Computed values

When Al2BaB2O7 in Cmcm is calculated with r2SCAN, the volume per atom is 11.9 Å3/atom.
We ran HSE06 on zircon-type VScO4 in I4_1/amd (under biaxial strain of +1% in the (001) plane) and found that its volume per atom is 11.9 Å3/atom. Experiment gives unstrained VScO4 (I41/amd) a volume of 11.72 Å³/atom (diffraction).
When α-ThSi2-type LaSi2 is calculated with r2SCAN, the volume per atom is 21.8 Å3/atom.
We ran r²SCAN+rVV10 on Ni2RuCdC in P4/mmm (+1.5% [100] uniaxial strain) and found that its volume per atom is 12.0 Å3/atom.
We ran LDA on ZrTe5 in Cmcm and found that its volume per atom is 32.1 Å3/atom.
We ran SevenNet-l3i5+D3(BJ) (machine-learned potential) on ScLiO2 in R-3m and found that its volume per atom is 12.4 Å3/atom.
When Al3In3P2Sb3As in P1 is calculated with MACE-MPA-0 (machine-learned potential), the volume per atom is 28.2 Å3/atom.
We ran r2SCAN on HfSn7B4N4 in Cm and found that its volume per atom is 17.2 Å3/atom.
We ran AM05 on CsPH in P1 and found that its volume per atom is 32.9 Å3/atom.
We ran r2SCAN on InNbO4 in P2/c (+1% biaxial strain in the (001) plane) and found that its volume per atom is 12.3 Å3/atom. Experimentally, unstrained InNbO4 (P2/c) has a volume of 11.96 Å³/atom (diffraction).
We ran r²SCAN+SOC on LuNaTe2 in P6_3/mmc and found that its volume per atom is 31.2 Å3/atom.
We ran MACE-MPA-0 (machine-learned potential) on B19 PtV (+1.2% [100] uniaxial strain) and found that its volume per atom is 14.4 Å3/atom. In the lab, unstrained PtV (P4/mmm) shows a volume of 14.08 Å³/atom (diffraction).
We ran r2SCAN on rhombohedral AlBiO3 in R3c (+1.2% [11-20] uniaxial strain) and found that its volume per atom is 11.2 Å3/atom.
When ZrSSe in R3m is calculated with rev-vdW-DF2, the volume per atom is 23.8 Å3/atom.
When Nb3Si2 in P4/mbm (-3% biaxial strain in the (110) plane) is calculated with PBEsol, the volume per atom is 15.0 Å3/atom.
When Bi2Ba3As4 in C2/c is calculated with PET-OMAD-S+D3(BJ) (machine-learned potential), the volume per atom is 30.5 Å3/atom.